DFT results

| Formula | Symmetry | System | measured | Method | Remark | Result |
|---|---|---|---|---|---|---|
| monoclinic ordered VS1.5Se0.5 | No. 6 | - | - | rVV10 | - | density of electronic states g(E) within roughly 0.2 eV on either side of the Fermi level 0.547 states/eV per atom; spin polarization near the Fermi level 3.56 %; polycrystalline shear modulus in the Voigt-Reuss-Hill approximation 26.31 GPa; isotropic Young's modulus in the Voigt–Reuss–Hill (VRH) scheme 65.01 GPa; largest on-site spin moment 0.721 μB; ν_H 0.235 |
| rhombohedral AgCa2O6I | No. 146 | +4.5% uniaxial strain parallel to [1-100] | - | PBEsol | - | lattice constant c 14.91 Å; D_calc 4.744 g/cm³; average nearest-neighbor distance 2.015 Å; shortest bond length from Ag to its first coordination sphere 2.201 Å; longest Ag–X distance (X = first-shell neighbor) 2.238 Å; mean transverse strain ε_trans -2.232 % |
| Cd4S3Te | Cmmm | - | - | PBEsol | without LO-TO splitting | highest Γ-point phonon frequency 233 1/cm |
| tetragonal W3Ta2HfC6 | No. 123 | using the HfTa2Nb3C6 cell parameters | - | LDA | - | density of electronic states g(E) within roughly 0.4 eV on either side of the Fermi level 0.419 states/eV per atom |
| Ag2MgGeTe4 | I-42m | on the lattice of K2MgGeTe4 | - | PET-OMAD-S (machine-learned potential) | without LO-TO splitting | highest Γ-point phonon frequency 227 1/cm |
| orthorhombic SnCa2Se2S | No. 44 | (001) biaxial strain, ε = +1.5% | - | r2SCAN | - | lowest optical phonon frequency at Γ (imaginary shown as negative) -45.48 1/cm; average high-frequency dielectric constant 8.680; isotropically averaged refractive index n(λ → ∞) 2.946 |
| tetragonal CuSrO2 | - | - | - | r2SCAN | - | mean atomic volume 13 Å³/atom |
| cubic AlCuRhSc | No. 216 | - | - | HSE06 | - | calculated band-gap energy 0.0 eV |
| B20 NiSi | P213 | -1.2% uniaxial strain along [111] | unstrained NiSi (Pnma): volume = 12.15 Å³/atom (diffraction) | HSEsol | - | mean atomic volume 11 Å³/atom |
| tetragonal CdZr5 | No. 123 | - | - | PBEsol | - | E_form -0.1 eV atom⁻¹ |
| tetragonal Cu5ZnPt2 | No. 139 | - | - | r2SCAN | - | E_form -0.3 eV atom⁻¹ |
| In4PAsSb2 | Pmm2 | - | - | optPBE-vdW | - | E_form -0.1 eV atom⁻¹ |